DFT results

TiNi6Sb (space group P4/mmm, no. 123) was studied in MACE-MPA-0 (machine-learned potential), where its formation enthalpy equals -0.3 eV atom⁻¹. Within PET-OMat-S (machine-learned potential), Cd5Ir6Al (space group Immm, no. 71) is found to have a compression modulus of 160 GPa. Within MACE-MPA-0 (machine-learned potential), KGdSSe (space group R3m) is found to have a compression modulus of 35 GPa. MnNi5Ga6 (space group Immm, no. 71) was studied in DFT-HSE06 (remark: not the ground state; doubtful: it includes the strain energy of another functional's geometry), where its formation enthalpy equals -0.3 eV atom⁻¹. Within MACE-MPA-0+D3(BJ) (machine-learned potential), octasulfur monoxide (S8O) (space group Pca21, no. 29) (pressure: 6 GPa) is found to have a mean atomic volume of 19 Å³ per atom. Experiment gives S8O (Pca21) at ambient pressure a volume of 23.66 Å³/atom (diffraction). L12 NbRu3 (+1.2% uniaxial deformation along [110]) was studied in DFT-PBEsol, where its density of states within about 0.2 eV of the Fermi energy equals 1.119 states/eV per atom, its average electron speed at the Fermi level equals 4.765 10⁵ m/s and its σ (uniaxial, tension positive) equals 3.990 GPa. hexagonal tantalum disilicide (+2% uniaxial deformation along [11-20]) was studied in mTASK, where its density of states within about 0.2 eV of the Fermi energy equals 0.296 states/eV per atom. layered lithium niobite (-3% uniaxial deformation along [1-100]) was studied in DFT-HSE06, where its calculated Eg^dir equals 2.245 eV, its hole effective mass mh* harmonically averaged over directions equals 0.662 m_e, its energy difference ΔE with respect to the unstrained lattice equals 12.56 meV atom⁻¹ and its σ (uniaxial, tension positive) equals -14.09 GPa. MnNi7 (space group Fm-3m, no. 225) was studied in PBEsol+SOC, where its net magnetization equals 1.0 Bohr magnetons per atom. Within rev-vdW-DF2, niobium diselenide (NbSe2) (space group Pa-3, no. 205) is found to have a mean atomic volume of 22 Å³ per atom. When NbSe2 (P-6m2) is measured, the volume is 22.24 Å³/atom (diffraction). Within TASK, Mo2V2STe7 (space group P3m1, no. 156) (+0.5% uniaxial deformation along [0001]) is found to have a density of states within about 0.4 eV of the Fermi energy of 0.329 states/eV per atom, a spin polarization P close to the Fermi level of 23.37 % and a highest spin magnetic moment among all atomic sites of 1.649 Bohr magnetons. Within SevenNet-l3i5 (machine-learned potential), manganese metagermanate (MnGeO3) (space group R32, no. 155) (remark: not the ground state) is found to have a VRH shear modulus G of 59.91 GPa, an isotropic Young's modulus in the Voigt–Reuss–Hill (VRH) scheme of 161.2 GPa, a C11 of 263.2 GPa, a C12 of 167.9 GPa, a C13 of 107.7 GPa and a C33 of 272.0 GPa. SnGe3S2TeSe (space group Cm, no. 8) (pressure: 1.5 GPa) was studied in DFT-HSE06, where its calculated Eg equals 0.2 eV. CaAu5Si2 (space group Immm, no. 71) (+1% strain along the [010] axis, no transverse cell relaxation) was studied in DFT-HSE06, where its density of states within about 0.2 eV of the Fermi energy equals 0.260 states/eV per atom. AlBAs2 (space group R3m) was studied in DFT (LDA) (remark: doubtful: it includes the strain energy of another functional's geometry), where its formation enthalpy equals -0.1 eV atom⁻¹. Within rVV10, C52H46O4 (space group P-1, no. 2) is found to have a mean atomic volume of 9 Å³ per atom. When C52H46O4 (P-1) is measured, the volume is 9.51 Å³/atom (100 K, diffraction). Mg2MnCdSeTe3 (space group Pm, no. 6) was studied in MACE-MPA-0 (machine-learned potential) (remark: not the ground state; without LO-TO splitting), where its highest-frequency Γ mode without LO–TO splitting equals 245 cm⁻¹. C4H20B4Cl2N2O6 (space group P-1) (+0.8% uniaxial strain along [010]) was studied in mBJ, where its calculated Eg^dir equals 6.191 eV. Within DFT-r2SCAN, Hf4Ru5Zn (space group P4/mmm, no. 123) (pressure: 10 GPa) is found to have an a-axis lattice constant of 3.169 Å, a lattice constant c of 15.39 Å, a D_calc of 13.80 g/cm^3, an average nearest-neighbor distance ⟨dNN⟩ of 2.693 Å, a d_min(Zn–first shell) of 2.633 Å and a longest center-to-vertex distance in the Zn coordination polyhedron of 3.169 Å. Within SevenNet-0 (machine-learned potential), CaLaFe4Si4 (space group P4/mmm) (remark: without LO-TO splitting) is found to have a highest-frequency Γ mode without LO–TO splitting of 427 cm⁻¹. manganese tribromide (MnBr3) (space group R-3, no. 148) (spin polarisation off) was studied in r2SCAN+rVV10, where its E − EFM (FM-initialized reference) equals 2279 meV per Mn atom. Within HSE06+D3(BJ), arsenic monosulfide (AsS) (space group Cmc21, no. 36) (remark: doubtful: it includes the strain energy of another functional's geometry) is found to have a formation enthalpy of 0.1 eV atom⁻¹. Experiment gives As4S4 (P21/c) a formation enthalpy of -138.1 kJ/mol (298.15 K, derived from fluorine bomb calorimetry). Within DFT-PBEsol, Na2FeBr4 (space group Cmmm, no. 65) (120° spiral magnetic order) (remark: doubtful) is found to have a total energy with respect to the ferromagnetically initialised state of 30.32 meV per Fe atom. C26H18Se2 (space group P-1) (at 4 GPa) was studied in r2SCAN+D3(BJ), where its mean atomic volume equals 9 Å³ per atom. Measurements on C26H18Se2 (P-1) at ambient pressure find a volume of 11.06 Å³/atom (292 K, diffraction). Within DFT-HSE06, Pd5Ag2Te (space group I4mm, no. 107) is found to have a density of states within about 0.2 eV of the Fermi energy of 0.258 states/eV per atom. RbCdInI4Br2 (space group C2, no. 5) (ε_biax = +1.5% in the (001) plane) was studied in PET-MAD-S 1.6 (machine-learned potential), where its energy difference ΔE with respect to the unstrained lattice equals 1.566 meV atom⁻¹ and its ⟨σ∥⟩ (tension positive) equals 0.396 GPa. C24H16S2 (space group P21, no. 4) (pressure: 1 GPa) was studied in B3LYP, where its calculated Eg^dir equals 2.878 eV. sulfur dioxide (SO2) (space group Aea2, no. 41) (pressure: 0.5 GPa) was studied in DFT-r2SCAN, where its hole effective mass mh* harmonically averaged over directions equals 1.960 m_e. Within r2SCAN+rVV10, MnNbSe3 (space group P21/m, no. 11) (with the lattice vectors of MnVSe3) is found to have a net magnetization of 0.0 Bohr magnetons per atom. Ga4C3 (space group R-3m) (on the lattice of Al4C3) was studied in SevenNet-0 (machine-learned potential), where its VRH shear modulus G equals 59.07 GPa, its isotropic Young's modulus in the Voigt–Reuss–Hill (VRH) scheme equals 158.6 GPa, its C11 equals 288.0 GPa, its C12 equals 168.4 GPa, its C13 equals 94.39 GPa and its C33 equals 242.3 GPa. Ta3V3N10 (space group Amm2, no. 38) (ε_biax = +0.5% in the (001) plane) was studied in TM, where its calculated Eg equals 0.6 eV. Within DFT-r2SCAN, SrAu2Ga2 (space group Fddd) (on the lattice of SrRh2Ga2) is found to have an average nearest-neighbor distance ⟨dNN⟩ of 2.612 Å and a mean bond length between the Au site and its 4 nearest neighbours of 2.515 Å.